DFT (PBE) run on Mo1 O3 [Pm-3m, cubic] finished: density = 4.297 g/cm³, mean distance to the nearest neighbour = 1.909 Å, lattice constant a = 3.817 Å, mean distance from the Mo site to its 6 nearest neighbours = 1.909 Å; vs experiment: Mo1 O3 (orthorhombic, Pnma): density 4.71 g/cm³
DFT (PBEsol) run on hcp Co [P63/mmc] finished: density = 9.467 g/cm³, mean distance to the nearest neighbour = 2.435 Å, lattice constant a = 2.455 Å, lattice constant c = 3.961 Å, mean distance from the Co site to its 12 nearest neighbours = 2.445 Å; vs experiment: density 8.92 g/cm³ (hexagonal), a = 2.507, c = 4.07 Å (hcp, 298 K, average of several determinations)
DFT (PBEsol) run on La1 O6 Sr2 Ta1 [Pmm2, orthorhombic] finished: density = 5.752 g/cm³, mean distance to the nearest neighbour = 2.095 Å, lattice constant a = 3.987 Å, lattice constant b = 7.822 Å, lattice constant c = 5.472 Å, mean distance from the La site to its 5 nearest neighbours = 2.302 Å
r2SCAN meta-GGA run on In2O3 [Pbcn] finished: density = 7.471 g/cm³, mean distance to the nearest neighbour = 2.142 Å, lattice constant a = 7.975 Å, lattice constant b = 5.516 Å, lattice constant c = 5.611 Å, shortest distance from In to another atom = 2.135 Å; vs experiment: a = 7.929, b = 5.482, c = 5.59 Å (powder, on the paper's own axes); In2O3 (Ia-3): density 7.2 g/cm³